DFT results

With SevenNet-l3i5 (machine-learned potential), we obtain for S (sulfur) (P3121) a V/N of 31.6 Å3/atom. Experimentally, S (Fddd) has a volume of 25.32 Å³/atom (diffraction).
With SevenNet-l3i5 (machine-learned potential), we obtain for ZrCo3B2 (P6/mmm) a V/N of 10.4 Å3/atom. Experiment gives it a volume of 10.39 Å³/atom (diffraction).
Calculations on MnIr3 (Cmcm) ((001)-plane biaxial strain: +2%) with SCAN yield a V/N of 13.6 Å3/atom.
Calculations on antifluorite lithium oxide with PET-OMAD-S (machine-learned potential) yield a V/N of 8.0 Å3/atom. In experiments on Li2O (Fm-3m), the volume is 8.23 Å³/atom (diffraction).
With GGA-PBEsol, we obtain for AgCu2In (F-43m) a V/N of 15.2 Å3/atom.
With DFT-LDA, we obtain for FeSi-type osmium monosilicide a V/N of 13.3 Å3/atom. Experimentally, it has a volume of 13.22 Å³/atom (diffraction).
With SevenNet-0 (machine-learned potential), we obtain for MgCdZnO3 (P3m1) (-1% biaxial strain in the (11-20) plane) a V/N of 11.0 Å3/atom.
With PET-OMAD-S (machine-learned potential), we obtain for Ga4PN3 (P-43m) (+1% biaxial strain in the (111) plane) a V/N of 13.5 Å3/atom.
Calculations on ordered Mg0.75Zn0.25O (Pm-3m) with DFT-LDA yield a V/N of 9.1 Å3/atom.
With GGA-PBE, we obtain for B1 rubidium hydride a V/N of 27.7 Å3/atom. Experiment gives it a volume of 27.50 Å³/atom (diffraction).
With SevenNet-0 (machine-learned potential), we obtain for LaFeSi (P4/nmm) (-3% strain applied along the [001] axis) a V/N of 19.8 Å3/atom.
Calculations on MnFePtNi (Pmmm) (+2.4% strain applied along the [100] axis) with SevenNet-l3i5 (machine-learned potential) yield a V/N of 12.7 Å3/atom.
With PET-OMat-S (machine-learned potential), we obtain for Sn6C5Ge (P3m1) (under 2 GPa) a V/N of 17.8 Å3/atom.
Calculations on Ni4SiGeO8 (F-43m) ((001)-plane biaxial strain: -3%) with rigid-ion Morse (force field) yield a V/N of 9.5 Å3/atom.
Calculations on ordered Cd0.8Zn0.2O (I4/m) with r²SCAN yield a V/N of 12.4 Å3/atom.
With GFN1-xTB (tight binding), we obtain for Ti3SiO8 (P2/m) ((001)-plane biaxial strain: -2.4%) a V/N of 8.7 Å3/atom.
Calculations on hcp ruthenium (P63/mmc) ((0001)-plane biaxial strain: -0.5%) with GFN1-xTB (tight binding) yield a V/N of 13.9 Å3/atom. In the lab, unstrained Ru (P63/mmc) shows a volume of 13.55 Å³/atom (diffraction).
Calculations on Ga7P5As2 (R3m) with SevenNet-0 (machine-learned potential) yield a V/N of 21.6 Å3/atom.
Calculations on Ru4N (Pm-3m) with PET-OMat-S (machine-learned potential) yield a V/N of 12.7 Å3/atom.
Calculations on Sn (Pm-3m) with PET-MAD-S 1.6 (machine-learned potential) yield a V/N of 28.6 Å3/atom. Measurements on Sn (I41/amd) find a volume of 27.06 Å³/atom (298 K, diffraction).
Calculations on Ir5Sn7 (I4mm) (-4.5% biaxial strain in the (001) plane) with GGA-PBE yield a V/N of 19.4 Å3/atom.
With r²SCAN, we obtain for ordered ZnSe0.5Te0.5 (Pm) a V/N of 25.5 Å3/atom.
Calculations on Bi2Sb2Se3STe2 (Pm) with DFT-LDA yield a V/N of 27.8 Å3/atom.
With GGA-PBE, we obtain for AlCu (R-3m) a V/N of 13.9 Å3/atom. Experimentally, AlCu (C2/m) has a volume of 14.03 Å³/atom (diffraction).